Computed values

BaPd$_2$As$_2$ (Fmmm) by PET-OMat-S (machine-learned potential) → volume per atom 21.6 Å³/atom
ordered Si$_{0.5}$Ge$_{0.5}$ (P$\bar{6}$m2), (10$\bar{1}$0)-plane biaxial strain: -1.2% by SevenNet-l3i5 (machine-learned potential) → volume per atom 21.6 Å³/atom
LaI (P6$_3$/mmc) by GGA-PBEsol → volume per atom 31.3 Å³/atom [measured: volume = 32.46 Å³/atom (diffraction)]
B2 CoAl (Pm-3m), +2.25% uniaxial strain along [110] by EAM (force field) → volume per atom 11.1 Å³/atom
CaCu5-type SrCu$_5$ by r²SCAN → volume per atom 15.8 Å³/atom [measured: volume = 16.21 Å³/atom (diffraction)]
GaAl$_2$P$_2$Sb (P3m1), +2% axial strain in the [0001] direction by DFT-LDA → volume per atom 22.7 Å³/atom
Ti$_2$AlN (P6$_3$/mmc), (0001)-plane biaxial strain: +1% by r²SCAN → volume per atom 13.2 Å³/atom
rock-salt ScN (Fm-3m), -1% uniaxial strain along [001] by PET-OMAD-S (machine-learned potential) → volume per atom 11.1 Å³/atom [measured: unstrained ScN (Fm-3m): volume = 10.94 Å³/atom (diffraction)]
LaRuSi3 (I4mm) by r²SCAN → volume per atom 18.1 Å³/atom
CuAl (Pm$\bar{3}$m) by EAM (force field) → volume per atom 14.0 Å³/atom [measured: CuAl (C2/m): volume = 14.03 Å³/atom (diffraction)]
TiNbC (P3m1) by r²SCAN → volume per atom 13.5 Å³/atom
Nb$_2$CAs MAX phase by r²SCAN → volume per atom 14.4 Å³/atom
L12 AuPd$_3$ (Pm$\bar{3}$m) by GGA-PBE → volume per atom 16.0 Å³/atom
L12 Pt3Zn (Pm-3m) by r²SCAN → volume per atom 14.8 Å³/atom [measured: volume = 14.75 Å³/atom (diffraction)]
Si2N2O (Cmc21), at 1.5 GPa by GGA-PBEsol → volume per atom 11.9 Å³/atom [measured: Si2N2O (Cmc21) at ambient pressure: volume = 11.70 Å³/atom (diffraction)]
zinc blende ZnSe (F$\bar{4}$3m) by r2SCAN+D3(BJ) → volume per atom 22.2 Å³/atom [measured: volume = 22.55 Å³/atom (diffraction)]